Task: estimate the HSE06+D3(BJ) result for trigonal TaNbPt₂Se₆Te₂ [P3m1, trigonal] (2:2 superlattice) (remark: doubtful: it includes the strain energy of another functional's geometry).
Answer: E_form -0.52 eV atom⁻¹

Q: What does r²SCAN give for tetragonal BaSrCd₂Sb₄ [P4mm, tetragonal] (1:1 superlattice)?
A: The E_form is -0.73 eV atom⁻¹.

Q: What does HSE give for ceria (CeO2) [Fm-3m]?
A: The mean atomic volume is 13.1 A^3/atom.
Measurements on it find a volume of 13.19 Å³/atom (295 K, diffraction).

Task: estimate the vdW-DF2 result for orthorhombic ZrPtSi₂ [Cmcm, orthorhombic].
Answer: electronic DOS in a window of about ±0.4 eV centered on the Fermi energy 0.253 states/eV per atom

Task: estimate the r²SCAN result for hexagonal LaYAu₂O₄ [P6̄m2, hexagonal] (2:2 superlattice).
Answer: CBM effective mass 0.54 m0

Q: What does WC give for hexagonal LuCuSi [P6₃/mmc, hexagonal] (remark: doubtful: it includes the strain energy of another functional's geometry)?
A: The E_form is -0.66 eV atom⁻¹.

Task: estimate the DFT-LDA result for HfZrCS [P-6m2].
Answer: electronic DOS in a window of about ±0.4 eV centered on the Fermi energy 0.226 states/eV per atom

Task: estimate the DFT-LDA result for a sheet of Co2AsTe2 (two layers, parallel, Te over Te).
Answer: electronic DOS in a window of about ±0.2 eV centered on the Fermi energy 0.605 states/eV per atom and adhesion energy between the two layers 0.138 J m⁻²

Task: estimate the SCAN result for a 2D form of Ag₂BrI (180°-twisted bilayer, I-on-Br stacking) (remark: doubtful).
Answer: electron affinity (EA) 4.77 eV

Q: What does HSE give for NaPoSe2 [I41/amd]?
A: The electronic DOS in a window of about ±0.4 eV centered on the Fermi energy is 0.177 states/eV per atom.

Q: What does HSE give for tetragonal uranium oxytelluride (UOTe) [P4/nmm, tetragonal] (remark: doubtful)?
A: The calculated energy gap is 0.00 eV.
In experiments on it, the band gap is 0 eV (a metal, no gap).

Task: estimate the OFR2 result for tetragonal LaCoCuSi₂ [P4/nmm, tetragonal].
Answer: calculated energy gap 0.00 eV

Task: estimate the HSE result for orthorhombic HfCoB₃ [Cmcm, orthorhombic].
Answer: calculated energy gap 0.00 eV

Q: What does WC give for hexagonal SrAuSi [P6̄m2, hexagonal]?
A: The electronic DOS in a window of about ±0.4 eV centered on the Fermi energy is 0.549 states/eV per atom.

Q: What does GGA-PBEsol give for orthorhombic NbSiC₂ [Pmc2₁, orthorhombic]?
A: The electronic DOS in a window of about ±0.4 eV centered on the Fermi energy is 0.383 states/eV per atom.

Task: estimate the GGA-PBEsol result for CoPtNi [P-6m2].
Answer: magnetic moment per atom 0.99 μB/atom

Q: What does rev-vdW-DF2 give for NbSeS [P-3m1] (2 + 2 superlattice)?
A: The mean atomic volume is 20.3 A^3/atom.

Task: estimate the GGA-PBEsol result for monoclinic SrLiSbTe₃ [P2₁/m, monoclinic] (remark: doubtful).
Answer: mh* (harmonic average over directions) 0.475 m0

Task: estimate the DD-RSH-CAM result for NaNbO3 [P4mm].
Answer: calculated energy gap 4.10 eV
In the lab, NaNbO3 (Pbcm) shows a band gap of 3.78 eV (295 K, spectroscopic ellipsometry).

Task: estimate the DFT-LDA result for monoclinic BaCaSeTe [P2₁/m, monoclinic] (remark: doubtful: it includes the strain energy of another functional's geometry).
Answer: E_form -1.99 eV atom⁻¹

Q: What does GAM give for monoclinic MoWPt₄Pd₄ [P2/m, monoclinic] (1:1 superlattice)?
A: The electronic DOS in a window of about ±0.4 eV centered on the Fermi energy is 0.788 states/eV per atom.

Q: What does r²SCAN give for Nb2Ru4TiAl [P4/mmm] (1 + 1 superlattice)?
A: The calculated energy gap is 0.00 eV.

Q: What does r²SCAN give for tetragonal NdPt₂SiGe [I4mm, tetragonal] (1:1 superlattice)?
A: The mean atomic volume is 18.6 A^3/atom.

Task: estimate the HSE result for W4B3C3 [Amm2] (1 + 1 superlattice).
Answer: E_form 0.36 eV atom⁻¹

Q: What does HSE give for monoclinic CsKAu₂Cl₈ [C2, monoclinic] (1:1 superlattice)?
A: The calculated energy gap is 3.37 eV.

Q: What does GGA-PBEsol give for orthorhombic CrMnP₂ [Pmn2₁, orthorhombic]?
A: The density is 6.101 g/cc, the average nearest-neighbor distance is 2.265 Å, the a-axis length is 2.971 Å, the unit cell dimension b is 5.264 Å, the lattice parameter c is 5.878 Å and the average distance between P and its 8 nearest neighbours is 2.375 Å.

Task: estimate the rSCAN result for β-Ti₃Au.
Answer: calculated energy gap 0.00 eV
When it is measured, the band gap is 0 eV (A15, a metal, no gap).

Q: What does HSE give for tetragonal vanadium digermanide (VGe₂) [I4/mmm, tetragonal]?
A: The electronic DOS in a window of about ±0.4 eV centered on the Fermi energy is 0.336 states/eV per atom.

Task: estimate the WC result for Pt2Cu3Au3 [P2/c] (2 + 2 superlattice) (remark: doubtful: it includes the strain energy of another functional's geometry).
Answer: E_form -0.03 eV atom⁻¹

Q: What does r²SCAN give for rhombohedral AlGaN₂ [R3m, rhombohedral] (1:1 superlattice)?
A: The density is 4.742 g/cc, the average nearest-neighbor distance is 1.902 Å, the a-axis length is 3.137 Å, the lattice parameter c is 15.37 Å, the average distance between Ga and its 4 nearest neighbours is 1.943 Å and the average distance between Al and its 4 nearest neighbours is 1.900 Å.

Task: estimate the PET-OMat-S (machine-learned potential) result for monoclinic Co₂Ni₃Pt₃Al₄ [Pc, monoclinic] (2:2 superlattice).
Answer: K0 169 GPa

Task: estimate the Stillinger-Weber (force field) result for tetragonal Cd₄S₂SeTe [I4̄, tetragonal].
Answer: shear modulus (VRH average) 31.74 GPa, isotropic Young's modulus in the Voigt–Reuss–Hill (VRH) scheme 79.63 GPa, elastic stiffness c11 88.99 GPa, elastic stiffness c12 36.68 GPa, elastic stiffness c13 36.82 GPa and elastic stiffness c33 87.77 GPa